[the learned potential PET-MAD, at its own relaxed structure and not DFT's] B6 W1 (No. 166): volume after relaxation with a machine learning potential = 8.37 Å3/atom, E_f (MLIP energies, MLIP-relaxed geometries) = -0.074 eV per atom, MLIP energy above competing phases (MLIP-relaxed structures) = 114 meV atom⁻¹
[r2SCAN] Ca1 Mo1 O5 Sr1 (No. 14): density = 4.85 g/cm3, cohesive energy of the solid = 5.79 eV per atom
[r2SCAN] In2 N1 (No. 160): density = 6.96 g/cm3, cohesive energy of the solid = 3.23 eV per atom, DOS at the Fermi level = 0.13 per eV per atom
[HSE06] strontium tetraborate (No. 62): cell volume per atom = 8.4 Å3/atom [lab value: SrB4O7 (Pmn21): volume 8.37 Å³/atom (diffraction)]
[r2SCAN+rVV10] S3 Sb1 Y2 (No. 164): shear modulus of elasticity = 17 GPa, modulus of elasticity = 43 GPa
[r2SCAN] Bi1 O6 Rh1 Ru1 (No. 9): cell volume per atom = 11.7 Å3/atom
[r2SCAN] Ge1 Mg2 Sr1 (No. 129): ΔEf = -0.47 eV per atom
[diffusion Monte Carlo on cohesion (with LDA's fixed nodes, against r2SCAN)] low-cristobalite aluminum orthophosphate (No. 20): change in cohesive energy on going from DFT to diffusion QMC = 0.01 eV per atom
[r2SCAN] Ba2MoN2 (C2/m): ΔEf = -0.69 eV per atom
[r2SCAN+rVV10] Rh3SbTe5 (P63/mmc): ΔEf = -0.20 eV per atom
[r2SCAN+rVV10] Bi2 La1 Pd1 (No. 129): ΔEf = -0.82 eV per atom
[a fit to the RPA's screening (on r2SCAN's bands)] yttrium arsenate (No. 63): inverse screening length = 1.37 Å⁻¹